Calculated properties

GaYBa2Te5 (Cmc21) by HSE06 => calculated band gap 1.08 eV [lab value: band gap 1.08 eV (powder, diffuse reflectance)]
Mg3NF3 (Pmmm) by HSE06 => calculated band gap 3.50 eV
InAsTe (Pnma) by r²SCAN+rVV10 => calculated band gap 0.46 eV
Pt4GdCa (F-43m) by r2SCAN => calculated band gap 0.00 eV
VBa24Si7O40 (I-4m2) by r²SCAN0 => calculated band gap 3.92 eV
Yb2BaO4 (Pnma) by HSE06 => calculated band gap 4.54 eV
LaNiGa (P21/c) by r²SCAN+rVV10 => calculated band gap 0.00 eV
Y17Zr6VO36 (P1) by HSE06 => calculated band gap 1.41 eV
BeHg3S4 (I-42m) by r2SCAN => calculated band gap 0.79 eV
V2Mo2O11 (P21/m) by r²SCAN+U => calculated band gap 2.04 eV
Al8Cu4Ag4OTe15 (P1) by HSEsol => calculated band gap 2.17 eV
GaZnON (Pca21), start: r²SCAN by GW (G0W0 from r²SCAN) => calculated band gap 3.00 eV
Ta2Pd3S8 (Pbam) by HSE06 => calculated band gap 1.46 eV
Mn5Cu2NdO12 (Immm) by r2SCAN (remark: 4f levels left out) => calculated band gap 0.00 eV
SnCa3Se4 (Pmmm) by HSE06 => calculated band gap 1.58 eV
B20 CoSi (P213) by HSE06 => calculated band gap 0.00 eV